{"formula": "Ag32TaSc31", "sg": "Im-3m", "xc": "PBEsol", "remark": "the magnetic order is undecided", "highest magnetic moment on any atom [μ_B]": 1.01, "J_s [T]": 0.00, "magnitude of the spin polarization at the Fermi level [%]": 0.00, "lowest energy among non-FM spin configurations, referenced to FM [meV per magnetic atom]": -2}
{"formula": "Nb5TiC4(100) slab", "sg": "C2/m", "xc": "learned potential, on a structure that it relaxed and DFT didn't", "E_ads of CO (MLIP energy and geometry, no DFT relaxation) [eV]": -4.12}
{"formula": "pyrochlore bismuth ruthenate(331) slab", "xc": "r2SCAN", "remark": "perhaps lowered by a distortion", "surface formation energy [J/m2]": 1.03}
{"formula": "Sn6SiO8", "sg": "F-43m", "xc": "r2SCAN", "clamped-ion permittivity ε_∞ computed with the r2SCAN functional": 5.14}
{"formula": "CuZr3O(001) slab", "sg": "Cmcm", "xc": "r2SCAN", "WF [eV]": 3.05}
{"formula": "VZrSi", "sg": "I4/mmm", "xc": "r2SCAN", "modulus of elasticity in shear [GPa]": 78, "elastic modulus [GPa]": 198}
{"formula": "Os2Si", "sg": "Pnma", "xc": "r2SCAN", "formation energy per atom [eV/atom]": -0.10}
{"formula": "Fe4ScSi2(130) slab", "sg": "Pnnm", "xc": "r2SCAN", "surface formation energy [J/m2]": 2.15}
{"formula": "Nb2ZrTe6(20-1) slab", "sg": "C2/m", "xc": "r2SCAN+D4", "WF [eV]": 4.87}
{"formula": "KC4O3N2H4Br", "sg": "P21/c", "xc": "HSE06", "calculated direct band gap [eV]": 4.46}
{"formula": "perovskite bismuth indate", "sg": "Pna2_1", "measured": "volume 13.99 Å³/atom (diffraction)", "xc": "HSE06", "mean atomic volume [Å³/atom]": 14.2}
{"formula": "Mg6Pt", "sg": "Cmcm", "xc": "r2SCAN", "ρ [g/cm3]": 3.96, "E_hull (compound itself excluded from the hull) [meV per atom]": 7, "crystal binding energy relative to isolated atoms [eV/atom]": 2.62, "total DOS at the Fermi energy [per eV per atom]": 0.36}
{"formula": "MoFeO4Cl", "sg": "P4/nmm", "xc": "r2SCAN+U+rVV10", "magnetic moment [μ_B/atom]": 0.00}
{"formula": "marcasite ruthenium diphosphide(001) slab", "xc": "r2SCAN", "surface formation energy [J/m2]": 1.84}
{"formula": "ZrMn24Si7O32F16", "sg": "Cm", "xc": "r2SCAN+U", "mean atomic volume [Å³/atom]": 12.2}
{"formula": "BiCuOSe (bismuth copper oxyselenide)", "sg": "P4/nmm", "case": "(100) face", "xc": "r2SCAN+rVV10", "surface formation energy [J/m2]": 0.70}
{"formula": "rock-salt titanium nitride", "sg": "Fm-3m", "xc": "r2SCAN", "surface energy of the most stable facet and termination [J/m2]": 1.51, "electron work function for the energetically most favorable surface orientation and termination [eV]": 2.75}
{"formula": "SnZnNa2O4(010) slab", "sg": "Pc", "xc": "r2SCAN+rVV10", "surface formation energy [J/m2]": 0.71}
{"formula": "VGe(100) slab", "sg": "P2_13", "xc": "r2SCAN", "surface formation energy [J/m2]": 1.68}
{"formula": "CuSbS2 (copper antimony disulfide)", "sg": "Pnma", "measured": "density 4.95 g/cm³ (chalcostibite, natural mineral)", "xc": "r2SCAN", "ρ [g/cm3]": 4.64, "E_hull (compound itself excluded from the hull) [meV per atom]": 55, "crystal binding energy relative to isolated atoms [eV/atom]": 3.36}
{"formula": "InAsTe3", "sg": "Cmc2_1", "xc": "r2SCAN+rVV10", "formation energy per atom [eV/atom]": -0.20}
{"formula": "AlNiSc", "sg": "P-62m", "xc": "r2SCAN", "magnetic moment [μ_B/atom]": 0.00}
{"formula": "Mn3Li2Si3O10", "sg": "C2/c", "xc": "r2SCANh", "calculated direct band gap [eV]": 3.90, "ρ [g/cm3]": 3.52, "E_hull (compound itself excluded from the hull) [meV per atom]": 20}
{"formula": "In16Sc15PrS48", "sg": "P1", "xc": "HSE06+D3", "remark": "4f levels left out", "calculated band gap [eV]": 2.62}